Simulation summary

## BeHgS2 (R3m)
r²SCAN+D4 results
cell volume per atom: 19.4 Å^3/atom

## MgAl2HfO6 (R3)
DFT (PBEsol) results
cell volume per atom: 9.7 Å^3/atom

## AgZnPO4 (I-4)
WC results
cell volume per atom: 14.0 Å^3/atom
expt.: AgZnPO4 (P21/c): volume = 14.08 Å³/atom (296 K, diffraction)

## Zr3NbAl2C2 (P3m1)
r²SCAN+D3(BJ) results
cell volume per atom: 16.4 Å^3/atom

## ZrV2Ga4 (I4/mmm)
r2SCAN meta-GGA results
cell volume per atom: 15.2 Å^3/atom

## ZnCd5Se3Te3 (Pm)
DFT (PBEsol) results
cell volume per atom: 30.1 Å^3/atom

## SbAsTe3 (C2/m)
r²SCAN+D3(BJ) results
cell volume per atom: 31.3 Å^3/atom

## Cu6BiAsS8 (F-43m)
optPBE-vdW results
cell volume per atom: 20.3 Å^3/atom

## Na2Ta2Se3Te (Cm)
SevenNet-l3i5 (machine-learned potential) results
cell volume per atom: 22.0 Å^3/atom

## TiRuRhZn (F-43m)
r²SCAN+SOC results
cell volume per atom: 13.8 Å^3/atom

## MgIn3Ga2O8 (Imm2)
DFT (PBEsol) results
cell volume per atom: 12.4 Å^3/atom

## GaAl4P4Sb (C2)
r2SCAN meta-GGA results
cell volume per atom: 22.0 Å^3/atom

## La2Co4SiGeN2 (Amm2)
DFT (PBEsol) results
cell volume per atom: 13.8 Å^3/atom

## MgHg3S3Se (R3m)
r2SCAN meta-GGA results
cell volume per atom: 26.0 Å^3/atom

## PtSSe (Cm)
BEEF-vdW results
cell volume per atom: 22.8 Å^3/atom

## SrAu2ZnGa (I-4m2)
r²SCAN+D4 results
cell volume per atom: 21.3 Å^3/atom